Simulation summary

Crystal & Space group & Case & Method & Volume [Å³/atom] & experimental value \\
\hline
calcium tantalum nitride (CaTaN₂) & R3̄m, #166 & - & PET-OMat-S (machine-learned potential) & 12.2 & - \\
ScAlPAs & R3m & - & hybrid DFT (HSE06) & 24.5 & - \\
ScCoPdIn intermetallic & F4̄3m, #216 & - & MACE-MPA-0 (machine-learned potential) & 16.3 & - \\
Ru₂Al₃ intermetallic & I4/mmm, #139 & -3% (110) biaxial strain & revTPSS & 12.9 & - \\
cubic inverse perovskite SnBa₃N & - & - & optB88-vdW & 34.4 & - \\
molybdenum gallium boride (MoGaB₄) & P6/mmm, #191 & - & DFT (r2SCAN) & 9.5 & - \\
MoTiS₃Se & P3m1, #156 & [112̄0] axis strained uniaxially by +2.25% & rVV10 & 19.9 & - \\
potassium rubidium palladium oxide (KRbPdO₂) & C2/m, #12 & - & DFT (PBEsol) & 16.7 & - \\
Ir₂LaB₂N & I4/mmm, #139 & - & optB88-vdW & 13.1 & - \\
chalcopyrite copper gallium diselenide & - & - & PET-OMat-S (machine-learned potential) & 22.6 & volume = 21.76 Å³/atom (293 K, diffraction) \\
ordered TaMo₀.₅W₂.₅ & P4̄m2, #115 & - & revTPSS & 16.1 & - \\
Nb3C2 & P4/mbm & - & hybrid DFT (HSE06) & 11.9 & - \\
Sn2Ge2SSe3 & R3m & - & DFT (r2SCAN) & 25.3 & - \\
LaCoAs & I41md & - & DFT (PBEsol) & 19.6 & - \\
WPdPt intermetallic & Cmcm, #63 & - & hybrid DFT (HSE06) & 14.8 & - \\
MnFe₂In₃ intermetallic & Cmmm, #65 & - & DFT (PBEsol) & 16.0 & - \\